Simulation summary

* B<sub>2</sub>O<sub>3</sub> (P3<sub>2</sub>, no. 145): r²SCANh theoretical minimum direct band gap 10.34 eV, ρ<sub>calc</sub> 3.17 g/cc, energy above the lowest-energy combination of other phases 25 meV/atom; vs measured: B2O3 (amorphous, vitreous): density = 1.844 g/cm³ (298 K)
* CuAg<sub>2</sub>AsS<sub>4</sub> (110) surface (I-42m, no. 121): r²SCAN (remark: may be polar) surface formation energy 0.33 J/m²
* ordered Mg<sub>0.25</sub>Hg<sub>0.25</sub>Zn<sub>0.5</sub>S (001) surface (I-4, no. 82): r²SCAN surface formation energy 0.51 J/m²
* Ni<sub>4</sub>Sb<sub>3</sub>Te<sub>2</sub> (R-3m, no. 166): derived from a Pourbaix diagram (r²SCAN, with tabulated energies of ions and oxides) largest thermodynamic driving force for aqueous decomposition at pH 14 over the −0.2 to 0.2 V potential window, normalized per Ni atom 0.30 eV
* lithium zirconium nitride LiZr<sub>2</sub>N<sub>3</sub> (P-3m1, no. 164): HSE06 theoretical band gap 2.81 eV
* Mn<sub>2</sub>Zn<sub>4</sub>Sr<sub>2</sub>As<sub>2</sub>Te<sub>5</sub> (I-4m2, no. 119): r²SCAN+rVV10 shear modulus 15 GPa, elastic modulus 41 GPa
* platinum aluminum silicide Pt<sub>2</sub>Al<sub>3</sub>Si (Pmma, no. 51): r²SCAN ΔE<sub>f</sub> -0.89 eV per atom
* copper vanadium oxide Cu<sub>4</sub>VO<sub>4</sub> (P2<sub>1</sub>/c, no. 14): r²SCAN+U ρ<sub>calc</sub> 5.94 g/cc, energy above the lowest-energy combination of other phases 31 meV/atom
* Li2NiO2 (Immm): r²SCAN+U bulk modulus B<sub>0</sub> 109 GPa
* Ta2MoN5 (Cmcm): r²SCAN ΔE<sub>f</sub> -0.87 eV per atom
* Tl6Si2O7 (P-3): r²SCAN magnetic moment 0.00 Bohr magnetons per atom
* post-aragonite BaCO<sub>3</sub>: r²SCAN volume 13.3 Å³ per atom; vs measured: BaCO3 (Pnma): volume = 15.19 Å³/atom (diffraction)
* cesium magnesium germanide Cs<sub>6</sub>MgGe<sub>8</sub> (Pnnm, no. 58): HSE06 theoretical minimum direct band gap 1.76 eV, theoretical band gap in the presence of spin-orbit coupling 1.73 eV, ρ<sub>calc</sub> 3.86 g/cc, energy above the lowest-energy combination of other phases 34 meV/atom
* SiO2 (I4/mcm): r²SCAN magnetic moment 0.00 Bohr magnetons per atom
* NbF3 (I4/m): r²SCAN ΔE<sub>f</sub> -3.03 eV per atom
* intermetallic V<sub>3</sub>Zn (Pm-3n, no. 223): r²SCAN ρ<sub>calc</sub> 6.57 g/cc, cohesive energy of the solid 3.89 eV per atom, DOS(E<sub>F</sub>) 1.121 per eV per atom
* MoVS<sub>4</sub>F (P1, no. 1): r²SCAN+rVV10 (remark: the magnetic order is undecided) magnetic moment 0.17 Bohr magnetons per atom
* lanthanum vanadium oxide La<sub>3</sub>V<sub>4</sub>O<sub>12</sub> (I4/mmm, no. 139), double counting: following, bands: r2scan, kelvin: 600: r²SCAN+DMFT at 600 K magnetic-ion character at the poorer band edge in DMFT, set to 0 if gapless or if a wide band determines the gap 0.00 %
* Cr<sub>2</sub>SiOSe<sub>4</sub> (R3m, no. 160): r²SCAN+rVV10 theoretical band gap 0.00 eV
* silver iron sulfide AgFeS<sub>2</sub> (I-42d, no. 122): r²SCAN ΔE<sub>f</sub> -0.44 eV per atom
* gallium ruthenium oxide Ga<sub>2</sub>RuO<sub>5</sub> (C2/m, no. 12): r²SCAN ΔE<sub>f</sub> -1.67 eV per atom
* Si3N4 (Imma): r²SCAN bulk modulus B<sub>0</sub> 313 GPa; vs measured: Si3N4 (β, P63/m): bulk modulus = 234 GPa (ceramic, hot-pressed, textured)
* Be<sub>4</sub>AlHC<sub>2</sub>O (P6<sub>3</sub>mc, no. 186): HSE06 theoretical minimum direct band gap 3.87 eV
* barium gallium selenide Ba<sub>2</sub>GaSe<sub>3</sub> (P-1, no. 2): r²SCAN ρ<sub>calc</sub> 4.47 g/cc, energy above the lowest-energy combination of other phases 41 meV/atom, cohesive energy of the solid 4.20 eV per atom
* intermetallic MnCu<sub>2</sub> (C2/m, no. 12): r²SCAN largest local moment 3.66 μB, magnetization 0.00 T, absolute spin polarisation at the Fermi level 0.00 %, energy of the lowest non-ferromagnetic order relative to the ferromagnetic state -179.4 meV per magnetic atom
* Rh2As (P4/nmm): r²SCAN ρ<sub>calc</sub> 10.47 g/cc, cohesive energy of the solid 4.95 eV per atom, DOS(E<sub>F</sub>) 0.661 per eV per atom
* Sr<sub>2</sub>RbAsI<sub>2</sub> (C2/m, no. 12): r²SCAN ρ<sub>calc</sub> 3.46 g/cc, energy above the lowest-energy combination of other phases 229 meV/atom, cohesive energy of the solid 3.10 eV per atom
* AlCu<sub>9</sub>Li<sub>4</sub>As<sub>2</sub>Cl<sub>2</sub> (001) surface (P4mm, no. 99): r²SCAN surface formation energy 0.21 J/m²
* zirconium beryllium carbide ZrBe<sub>4</sub>C<sub>3</sub> (R-3m, no. 166): r²SCAN magnetic moment 0.00 Bohr magnetons per atom
* YNiSn (Pnma): r²SCAN ΔE<sub>f</sub> -0.71 eV per atom
* ruthenium silicide Ru<sub>2</sub>Si (Pnma, no. 62), no spin: r²SCAN ΔE<sub>f</sub> -0.40 eV per atom
* GeSb<sub>2</sub>Se<sub>6</sub> (P-1, no. 2): r²SCAN+rVV10 magnetic moment 0.00 Bohr magnetons per atom